Computed values

Q: What does vdW-DF3-opt2 give for trigonal RbNaAg2Te2 in P-3m1?
A: The theoretical smallest valence-to-conduction band gap at the same k-point is 0.468 eV.

Q: What does HSE06 give for monoclinic YCO in C2/m?
A: The theoretical smallest valence-to-conduction band gap at the same k-point is 4.492 eV.

Task: estimate the PBEsol+D3(BJ) result for trigonal Al2PAs in P3m1 (+2.4% biaxial strain in (0001), no Poisson relaxation).
Answer: theoretical smallest valence-to-conduction band gap at the same k-point 1.565 eV

Task: estimate the HSE06 result for rhombohedral Cs2K2ZnP2 in R-3m.
Answer: theoretical smallest valence-to-conduction band gap at the same k-point 1.796 eV

Q: What does DD-r²SCANH give for α-mercury sulfide (+1.5% strain along [0001], no Poisson relaxation)?
A: The theoretical smallest valence-to-conduction band gap at the same k-point is 2.456 eV.
In experiments on unstrained HgS (α (cinnabar, hexagonal), P3121), the band gap is 2.0 eV.

Q: What does SCAN give for OsGaAl in I4mm?
A: The theoretical smallest valence-to-conduction band gap at the same k-point is 1.492 eV.

Task: estimate the r²SCAN+rVV10 result for CdZn4Se4Te in Imm2.
Answer: theoretical smallest valence-to-conduction band gap at the same k-point 1.216 eV

Q: What does HSE06 give for trigonal Mg2Cd3HgTe6 in P3m1?
A: The theoretical smallest valence-to-conduction band gap at the same k-point is 1.285 eV.

Q: What does LDA give for K2NaTa3O9 in P-3m1?
A: The theoretical smallest valence-to-conduction band gap at the same k-point is 2.333 eV.

Q: What does N12-SX give for tetragonal MgZn3S4 in P-4m2 (constrained to the CdZn3S4 lattice)?
A: The theoretical smallest valence-to-conduction band gap at the same k-point is 3.634 eV.
Measurements on Zn0.75Mg0.25S (alloy, P63mc) find a band gap of 3.95 eV (film, 300 K, optical transmission).

Q: What does HSE12s give for orthorhombic Al4As3Sb in Amm2?
A: The theoretical smallest valence-to-conduction band gap at the same k-point is 1.449 eV.

Q: What does PBEsol give for pyroxene-type BiGaO3 (+2.4% strain along [001], no Poisson relaxation)?
A: The theoretical smallest valence-to-conduction band gap at the same k-point is 1.899 eV.

Task: estimate the GW (G0W0 from r²SCAN) result for tetragonal BaSiN2 in I-42d (+0.8% isotropic strain within the (110) plane).
Answer: theoretical smallest valence-to-conduction band gap at the same k-point 3.654 eV
In experiments on unstrained BaSiN2 (Cmce), the band gap is 4.1 eV (powder, diffuse reflectance).

Q: What does evGW0@r²SCAN give for orthorhombic BaScLiSSe2 in Cmcm (+1% isotropic strain within the (100) plane)?
A: The theoretical smallest valence-to-conduction band gap at the same k-point is 3.181 eV.

Q: What does HSE06 give for InPS4 in I-4 (+1% uniaxial strain along [001])?
A: The theoretical smallest valence-to-conduction band gap at the same k-point is 3.651 eV.
Measurements on unstrained InPS4 (I-4) find a band gap of 3.44 eV.

Q: What does HSE06 give for ZrAuIn in F-43m?
A: The theoretical smallest valence-to-conduction band gap at the same k-point is 0.904 eV.